First-principles data

hanawaltite (Hg7O3Cl2), biaxially strained by -1% in the (001) plane; HSE06 (remark: without LO-TO splitting); highest zone-center phonon 581 cm-1
UBC in Cmcm, +2.4% biaxial strain in the (001) plane, other dimensions held; r2SCAN (remark: without LO-TO splitting); highest zone-center phonon 904 cm-1
Ba2NiAg3Si2 in P3m1; HSE06 (remark: without LO-TO splitting); highest zone-center phonon 270 cm-1
TiPt2Al in P4/mmm; HISS (remark: without LO-TO splitting); highest zone-center phonon 380 cm-1
Ti2Mn2Co2AlGe in P-4m2, tetragonal; r2SCAN (remark: doubtful; without LO-TO splitting); highest zone-center phonon 342 cm-1
Ge3Si6C in R3m, rhombohedral; PET-OMAD-S (machine-learned potential) (remark: without LO-TO splitting); highest zone-center phonon 727 cm-1
Y2SnC in P63/mmc, hexagonal; PBEsol (remark: without LO-TO splitting); highest zone-center phonon 492 cm-1
WMnGaC in P-6m2; PET-OMat-S (machine-learned potential) (remark: without LO-TO splitting); highest zone-center phonon 631 cm-1
CBr3F in Pnma, at 6 GPa; LDA (remark: without LO-TO splitting); highest zone-center phonon 1025 cm-1
Ba4NiAsO8 in Cmmm, orthorhombic; SevenNet-0 (machine-learned potential) (remark: without LO-TO splitting); highest zone-center phonon 615 cm-1
In6GaAs7 in R3, rhombohedral; MACE-MPA-0 (machine-learned potential) (remark: without LO-TO splitting); highest zone-center phonon 226 cm-1
BaCa3Te4 in Cmmm; MACE-MPA-0 (machine-learned potential) (remark: without LO-TO splitting); highest zone-center phonon 187 cm-1
TiNi6Si in P4/mmm; HSE06 (remark: without LO-TO splitting); highest zone-center phonon 316 cm-1
Pb2H3Cl in P-3m1, trigonal; PET-OMat-S (machine-learned potential) (remark: without LO-TO splitting); highest zone-center phonon 779 cm-1
LiBC in P63/mmc, hexagonal; PBEsol (remark: without LO-TO splitting); highest zone-center phonon 1181 cm-1 [observed: highest zone-centre phonon = 1174 cm⁻¹ (hexagonal layered, powder, 300 K, infrared reflectivity with oscillator fit)]
LiF2H in R-3m; PBEsol (remark: without LO-TO splitting); highest zone-center phonon 1904 cm-1
Sr2ZrRuO6 in Fm-3m; PBEsol (remark: without LO-TO splitting); highest zone-center phonon 833 cm-1
ordered Al0.125Sc0.875N in R-3m, rhombohedral; SevenNet-0 (machine-learned potential) (remark: without LO-TO splitting); highest zone-center phonon 707 cm-1
Ti8P2Sb5As in Fmm2, orthorhombic; SevenNet-0 (machine-learned potential) (remark: doubtful: it relaxed to a cell whose proportions differ from the given one's by over 8%; without LO-TO splitting); highest zone-center phonon 314 cm-1
Ge3Se2Te in P3m1, trigonal; rev-vdW-DF2 (remark: without LO-TO splitting); highest zone-center phonon 191 cm-1
Zr5In in Cmmm; MACE-MPA-0 (machine-learned potential) (remark: without LO-TO splitting); highest zone-center phonon 133 cm-1
LaPdAl in P-6m2; PET-OMAD-S (machine-learned potential) (remark: doubtful: it relaxed to a cell whose proportions differ from the given one's by over 8%; without LO-TO splitting); highest zone-center phonon 260 cm-1
MgSc2Te4 in Ama2, orthorhombic; MACE-MPA-0 (machine-learned potential) (remark: without LO-TO splitting); highest zone-center phonon 241 cm-1
SbInO3 in Cm, monoclinic; PBEsol (remark: doubtful: it relaxed to a cell whose proportions differ from the given one's by over 8%; without LO-TO splitting); highest zone-center phonon 672 cm-1
LuHfN2 in R-3m, rhombohedral; PET-OMat-S (machine-learned potential) (remark: without LO-TO splitting); highest zone-center phonon 557 cm-1
C24H18N6 in P-1, at 0.5 GPa; rVV10 (remark: without LO-TO splitting); highest zone-center phonon 3189 cm-1
Bi5GeS5 in C2/m, monoclinic; PET-OMat-S (machine-learned potential) (remark: without LO-TO splitting); highest zone-center phonon 221 cm-1
CdHgSeTe in R3m, rhombohedral; PBEsol (remark: without LO-TO splitting); highest zone-center phonon 175 cm-1
CrRuIr2 in P4/mmm, tetragonal; PBEsol (remark: without LO-TO splitting); highest zone-center phonon 212 cm-1
Sc5Ag4Si in P4/mmm, tetragonal; HSE06 (remark: without LO-TO splitting); highest zone-center phonon 270 cm-1
CdHg3PbSe5 in Imm2; PET-MAD-S 1.6 (machine-learned potential) (remark: without LO-TO splitting); highest zone-center phonon 173 cm-1
CrCu3 in Pmmn; PET-OMat-S (machine-learned potential) (remark: not the ground state; without LO-TO splitting); highest zone-center phonon 246 cm-1